Q: What does DFT (PBE) give for In₃GaO₆ (R3)?
A: The lattice constant a is 5.455 Å, the lattice constant c is 14.45 Å, the density is 6.827 g/cm³, the mean distance to the nearest neighbour is 2.077 Å, the shortest distance from Ga to its first shell of neighbours is 1.997 Å and the longest distance from Ga to its first shell of neighbours is 2.116 Å.

Task: estimate the DFT (PBEsol) result for ZrCoP (F4̄3m).
Answer: lowest optical phonon at the zone centre (negative if imaginary) 266.8 cm⁻¹, mean electronic relative permittivity 17.46, long-wavelength refractive index (mean over directions) 4.179 and birefringence (extraordinary less ordinary index) 0.000

Q: What does CHGNet 0.3.0 (machine-learned potential) give for GeSiO₄ (Pmn2₁) (+3% [001]/[100] shear strain) (remark: without LO-TO splitting)?
A: The highest zone-center phonon is 849 cm-1.

Task: estimate the GFN1-xTB (tight binding) result for SiGe (Amm2) (-1.2% (100) biaxial strain) (remark: doubtful: the gap is so narrow that the bands may be crossed or inverted).
Answer: calculated band gap 0.14 eV
Experiment gives Si0.5Ge0.5 (alloy, amorphous) an optical gap of 1.45 eV (film, hydrogenated a-Si,Ge:H, about 50 at.% Ge, glow discharge, Tauc plot).

Task: estimate the DFT (r2SCAN) result for SnSiO₄ (Pmma) (external pressure of 1.5 GPa).
Answer: longest distance from O to its first shell of neighbours 1.884 Å and change in volume -1.277 %

Task: estimate the hybrid DFT (HSE06) result for HgZn₄Se₄Te (Imm2).
Answer: calculated band gap 1.31 eV

Q: What does DFT (PBE) give for FePt (R-3m)?
A: The volume is 14.1 Å³/atom.
Measurements on FePt (P4/mmm) find a volume of 13.70 Å³/atom (diffraction).

Q: What does rVV10 give for Pb₃BrI₅ (P3m1)?
A: The elastic constant C13 is 13.17 GPa, the elastic constant C33 is 23.69 GPa, the elastic constant C44 is 7.84 GPa and the Poisson's ratio (Hill average) is 0.318.

Task: estimate the DFT (PBE) result for NbAl (C2/m).
Answer: volume 17.2 Å³/atom

Task: estimate the PET-OMat-S+D3(BJ) (machine-learned potential) result for In₂GaAlP₄ (P4̄m2).
Answer: elastic constant C44 49.04 GPa, Poisson's ratio (Hill average) 0.288, Vickers hardness (empirical estimate) 5.554 GPa, longitudinal speed of sound in a polycrystal 5.478 km/s, transverse speed of sound in a polycrystal 2.991 km/s and elastic Debye temperature 350.6 K

Task: estimate the PBE+rVV10L result for PbSi₄CGe₄ (R3m) (external pressure of 2 GPa).
Answer: volume 20.4 Å³/atom

Task: estimate the DFT (LDA) result for WSnTe₄ (P3m1) (remark: doubtful: the result may have an error that comes from the set-up or the analysis).
Answer: density of states within about 0.2 eV of the Fermi level 0.577 states/eV per atom